Computed values

DFT-PBE run on Pt3Cd3Ga2 (Pmm2), -0.8% uniaxial strain along [001] finished: volume = 18.5 Å³ per atom
DFT-PBEsol run on HfZrO4 (P21/c) finished: shear modulus (Hill average) = 98.72 GPa, Young's modulus (Hill average) = 257.0 GPa, energy relative to the Pmmn structure = 30.71 meV/atom, Poisson's ratio (Hill average) = 0.302, longitudinal speed of sound in a polycrystal = 6.885 km/s
DFT-PBEsol run on Fe2AuGa (P4/mmm) finished: net magnetic moment = 1.21 μB per atom
DFT-PBEsol run on Ba3ZrSn2O9 (P4/mmm), at 6 GPa finished: volume = 13.8 Å³ per atom
DFT-PBEsol run on HfSiO4 (F-43m, cubic), -3.6% uniaxial strain parallel to [111] finished: lattice constant a = 8.177 Å, density = 3.293 g/cm³, mean distance to the nearest neighbour = 1.668 Å, shortest distance from O to its first shell of neighbours = 1.620 Å, longest distance from O to its first shell of neighbours = 1.625 Å, mean transverse strain = 1.327 % [experimental value: unstrained HfSiO4 (hafnon, I41/amd): density = 6.976 g/cm³ (X-ray)]
DFT-PBE run on ordered SrHf0.5Zr0.5O3 (I4/m, tetragonal) finished: calculated band gap = 3.86 eV
DFT-PBEsol run on ordered Hf0.5Ti0.5Si2 (F222, orthorhombic) (remark: doubtful: it includes the strain energy of another functional's geometry) finished: formation energy = -0.61 eV per atom
DFT (LDA) run on Li2PbPAs (P4mm, tetragonal) finished: calculated band gap = 0.00 eV
DFT-PBEsol run on Cs3AlO3 (P21/c, monoclinic), [100]–[010] shear strain: +3% finished: energy relative to the unstrained cell = 0.671 meV/atom, shear stress = 0.311 GPa
PET-OMAD-S+D3(BJ) (machine-learned potential) run on beta-SbO2 (C2/c), +3% uniaxial strain along [100] finished: lowest optical phonon at the zone centre (negative if imaginary) = 78.60 cm⁻¹
DFT-PBE run on BAlPSb (Pmm2, orthorhombic) finished: volume = 19.3 Å³ per atom
DFT (LDA) run on HfSiN2O (Cm, monoclinic) (remark: doubtful: it includes the strain energy of another functional's geometry) finished: formation energy = -2.13 eV per atom
BLYP run on TiNbAl2 (P4/mmm, tetragonal) finished: density of states within about 0.2 eV of the Fermi level = 0.693 states/eV per atom
SevenNet-l3i5 (machine-learned potential) run on YLu2AlN4 (R3m, rhombohedral) finished: lowest optical phonon at the zone centre (negative if imaginary) = 81.28 cm⁻¹
PET-OMat-S (machine-learned potential) run on CuMn7C2 (P4/mmm, tetragonal) finished: volume = 10.9 Å³ per atom
DFT-r2SCAN run on Fe (I4/mmm, tetragonal) finished: volume = 11.4 Å³ per atom [experimental value: Fe (Im-3m): volume = 11.78 Å³/atom (298 K, diffraction)]